Simulation summary

At the BEEF-vdW level, 1T-NbTe₂ [P3̄m1] (remark: without LO-TO splitting) shows a highest Γ-point phonon frequency of 254 1/cm. Measurements on NbTe2 (monoclinic distorted 1T, C2/m) find a highest zone-centre phonon of 254.1 cm⁻¹ (Raman spectroscopy). At the PET-OMat-S (machine-learned potential) level, Hf₂AlCuO₆ [R3] (under 8 GPa) (remark: without LO-TO splitting) shows a highest Γ-point phonon frequency of 733 1/cm. At the HSE06 level, ScAsSe₃ [P2₁/m] (remark: without LO-TO splitting) shows a highest Γ-point phonon frequency of 291 1/cm. At the PBEsol level, ZnLaSbN [R3m] (remark: without LO-TO splitting) shows a highest Γ-point phonon frequency of 568 1/cm. At the PET-OMat-S+D3(BJ) (machine-learned potential) level, MgZn4S3Te2 [Imm2] (on the lattice of CdZn4S3Te2) (remark: without LO-TO splitting) shows a highest Γ-point phonon frequency of 349 1/cm. At the HSE06 level, SnPd₂Mg [Fm3̄m] (remark: without LO-TO splitting) shows a highest Γ-point phonon frequency of 241 1/cm. According to PBEsol, GaAuTe₂ [I4̄2d] (with the lattice vectors of AgGaTe₂) (remark: without LO-TO splitting) has a highest Γ-point phonon frequency of 193 1/cm. At the SevenNet-l3i5 (machine-learned potential) level, GaInSb₂ [R3m] (remark: without LO-TO splitting) shows a highest Γ-point phonon frequency of 174 1/cm. At the r²SCAN level, LaMg₂ [Fd3̄m] (with the lattice vectors of Mg₂Y) (remark: without LO-TO splitting) shows a highest Γ-point phonon frequency of 335 1/cm. According to PBEsol, alpha-SnS [Pnma] (+2.4% biaxial strain in the (010) plane) (remark: doubtful: it relaxed to a cell whose proportions differ from the given one's by over 8%; without LO-TO splitting) has a highest Γ-point phonon frequency of 271 1/cm. At the r2SCAN+D3(BJ) level, Pt3TeS2Se3 [Cm] (remark: without LO-TO splitting) shows a highest Γ-point phonon frequency of 323 1/cm. According to PBEsol, SnGe₇C₄ [P3m1] (ε_[112̄0] = +1%, uniaxial) (remark: without LO-TO splitting) has a highest Γ-point phonon frequency of 661 1/cm. At the r²SCAN level, InNa₄I₅ [Immm] (remark: without LO-TO splitting) shows a highest Γ-point phonon frequency of 155 1/cm. At the HSE06 level, MoSi2-type AlAu₂ (ε_[110] = +1.6%, uniaxial) (remark: doubtful: the k-mesh, or the interpolation on it, may be too coarse; without LO-TO splitting) shows a highest Γ-point phonon frequency of 213 1/cm. According to PBEsol, GaPSSe₃ [P1] (+1.5% equibiaxial strain in (001), other strain components zero) (remark: without LO-TO splitting) has a highest Γ-point phonon frequency of 498 1/cm. At the r²SCAN level, AgScO₂ [P6₃/mmc] (under 8 GPa) (remark: without LO-TO splitting) shows a highest Γ-point phonon frequency of 718 1/cm. At the r²SCAN level, Mo₅V₃ [Im3̄m] (remark: without LO-TO splitting) shows a highest Γ-point phonon frequency of 299 1/cm. At the PET-OMat-S (machine-learned potential) level, Ag₃Pd₂Mg [P6/mmm] (remark: without LO-TO splitting) shows a highest Γ-point phonon frequency of 271 1/cm. According to PBEsol, MnB₂ [P6₃/mmc] (remark: without LO-TO splitting) has a highest Γ-point phonon frequency of 1022 1/cm. At the PET-OMAD-S (machine-learned potential) level, RhYTe [F4̄3m] (remark: without LO-TO splitting) shows a highest Γ-point phonon frequency of 184 1/cm. At the HSE06 level, Cd₄SbAsCl₂ [I4̄] (remark: without LO-TO splitting) shows a highest Γ-point phonon frequency of 232 1/cm. At the LDA level, InHCl [I4/mmm] (at 6 GPa) (remark: without LO-TO splitting) shows a highest Γ-point phonon frequency of 3911 1/cm. According to SevenNet-l3i5 (machine-learned potential), NbTaGe [Fmmm] (remark: without LO-TO splitting) has a highest Γ-point phonon frequency of 273 1/cm. At the r²SCAN level, ZrCoBi [F-43m] (-1% uniaxial strain along [110]) (remark: without LO-TO splitting) shows a highest Γ-point phonon frequency of 223 1/cm. According to PBEsol, K₆O₂S [P3̄1m] (under 3 GPa) (remark: without LO-TO splitting) has a highest Γ-point phonon frequency of 339 1/cm. According to BLYP, ZrTe₂ [Fd3̄m] (remark: without LO-TO splitting) has a highest Γ-point phonon frequency of 187 1/cm. According to GFN1-xTB (tight binding), 2H-SiGe (+2.4% shear, axes [112̄0] and [0001]) (remark: without LO-TO splitting) has a highest Γ-point phonon frequency of 333 1/cm. Measurements on Si0.5Ge0.5 (diamond-type random alloy, Fd-3m) find a highest zone-centre phonon of 490 cm⁻¹ (film, 300 K, Raman scattering). According to SevenNet-l3i5 (machine-learned potential), Lu₂Ge₂O₇ [C2/m] (remark: without LO-TO splitting) has a highest Γ-point phonon frequency of 927 1/cm. At the r²SCAN level, Al₂AgCuCo₄ [Cmmm] (biaxially strained by +4.5% in the (001) plane) (remark: without LO-TO splitting) shows a highest Γ-point phonon frequency of 327 1/cm. At the PBEsol level, 4H-SiC [P63mc] (+1% biaxial strain in the (10-10) plane) (remark: without LO-TO splitting) shows a highest Γ-point phonon frequency of 888 1/cm. Experiment gives unstrained SiC (3-layer polytype, F-43m) a highest zone-centre phonon of 795 cm⁻¹ (Raman). According to PET-MAD-S 1.6 (machine-learned potential), Pt₂Nb [Immm] (remark: without LO-TO splitting) has a highest Γ-point phonon frequency of 190 1/cm. According to PET-OMat-S (machine-learned potential), Al₃InAs₂P₂ [P3m1] (remark: without LO-TO splitting) has a highest Γ-point phonon frequency of 435 1/cm.